- rhombohedral Y3Cu2Ga7 [No. 166]: r²SCAN electronic DOS in a window of about ±0.4 eV centered on the Fermi energy 0.316 states/eV per atom
- SrMgAg [Fmmm]: GGA-PBEsol electronic DOS in a window of about ±0.4 eV centered on the Fermi energy 0.602 states/eV per atom
- cubic LaRu4Cu3O12 [No. 204]: LDA+U electronic DOS in a window of about ±0.4 eV centered on the Fermi energy 0.802 states/eV per atom
- monoclinic Sr7In3O2 [No. 10]: GGA-PBEsol electronic DOS in a window of about ±0.4 eV centered on the Fermi energy 0.485 states/eV per atom
- WC-type tungsten mononitride: vdW-DF2 electronic DOS in a window of about ±0.4 eV centered on the Fermi energy 0.549 states/eV per atom
- tetragonal Fe4Pt3Ni [No. 123]: SCAN+rVV10 electronic DOS in a window of about ±0.4 eV centered on the Fermi energy 0.670 states/eV per atom, spin polarization near EF -57.98 %, largest local spin magnetic moment μ_spin 3.244 Bohr magnetons
- trigonal WTi2SiC4 [No. 156]: r2SCAN+rVV10 electronic DOS in a window of about ±0.4 eV centered on the Fermi energy 0.326 states/eV per atom
- Zr2Ru12Si7 [P-6]: HSE electronic DOS in a window of about ±0.4 eV centered on the Fermi energy 0.591 states/eV per atom
- cubic Cr23C6 [No. 225], chlorine dopant on a carbon site (Cl_{C}), 1 in 6: r²SCAN electronic DOS in a window of about ±0.4 eV centered on the Fermi energy 0.848 states/eV per atom
- InGa3N2Sb2 [C2], Cd substituting for In, 1 in 4: r²SCAN electronic DOS in a window of about ±0.4 eV centered on the Fermi energy 0.183 states/eV per atom
- Ti3CrCN3 [R3m]: BEEF-vdW electronic DOS in a window of about ±0.4 eV centered on the Fermi energy 0.348 states/eV per atom, spin polarization near EF -9.04 %, largest local spin magnetic moment μ_spin 2.267 Bohr magnetons
- trigonal HfTiBr6 [No. 162]: vdW-DF2 electronic DOS in a window of about ±0.4 eV centered on the Fermi energy 0.491 states/eV per atom, spin polarization near EF 54.67 %, largest local spin magnetic moment μ_spin 0.626 Bohr magnetons
- cubic Bi2Pd [No. 205], lead dopant on a bismuth site (Pb_{Bi}), 1 in 16: GGA-PBEsol electronic DOS in a window of about ±0.4 eV centered on the Fermi energy 0.492 states/eV per atom
- tetragonal BaTeSe2 [No. 99], yttrium dopant on a barium site (Y_{Ba}), 1 in 8: rMS-RPBEl (remark: doubtful: the average over energy may be far from the value at the Fermi level itself, and can even change the other way) electronic DOS in a window of about ±0.4 eV centered on the Fermi energy 0.227 states/eV per atom
- LaAg3Zn2 [P63/mmc]: r2SCAN-L electronic DOS in a window of about ±0.4 eV centered on the Fermi energy 0.496 states/eV per atom
- alpha-tin [No. 227], substitutional molybdenum atom (Mo_{Sn}), 1 in 32: MS0 electronic DOS in a window of about ±0.4 eV centered on the Fermi energy 0.125 states/eV per atom, net magnetic moment of the simulation cell (spin only) 2 Bohr magnetons, largest local spin magnetic moment μ_spin 1.737 Bohr magnetons
- WAlC2 [P3m1], Si substituting for C (next to 1 Al and 3 W), 1 in 18: r2SCAN+rVV10 electronic DOS in a window of about ±0.4 eV centered on the Fermi energy 0.295 states/eV per atom
- monoclinic CaPt3P [No. 12], neutral calcium monovacancy (V_{Ca}), 30-atom cell: HSE electronic DOS in a window of about ±0.4 eV centered on the Fermi energy 0.324 states/eV per atom
- orthorhombic LaIrAl [No. 62]: r2SCAN+SOC electronic DOS in a window of about ±0.4 eV centered on the Fermi energy 0.567 states/eV per atom
- 1T-palladium disulfide: HSE06+D3(BJ) electronic DOS in a window of about ±0.4 eV centered on the Fermi energy 0.220 states/eV per atom
- monoclinic NbMo3S7Se [No. 6], bismuth dopant on a molybdenum site (Bi_{Mo}) (next to 6 S), 1 in 6: rVV10 electronic DOS in a window of about ±0.4 eV centered on the Fermi energy 0.236 states/eV per atom
- cubic VRh3 [No. 221], yttrium dopant on a vanadium site (Y_{V}), 1 in 8: HSE electronic DOS in a window of about ±0.4 eV centered on the Fermi energy 0.451 states/eV per atom
- trigonal Gd2Pd6In [No. 164]: r²SCAN electronic DOS in a window of about ±0.4 eV centered on the Fermi energy 0.352 states/eV per atom, spin polarization near EF 5.73 %, G_Hill 23.92 GPa, aggregate Young's modulus Y (VRH) 67.18 GPa, elastic modulus C11 183.6 GPa, elastic modulus C12 85.16 GPa
- CsCl-type iron monoaluminide: LDA electronic DOS in a window of about ±0.4 eV centered on the Fermi energy 1.199 states/eV per atom, spin polarization near EF -48.49 %, largest local spin magnetic moment μ_spin 0.648 Bohr magnetons [experimental value: ordered moment = 0 μB (for Fe)]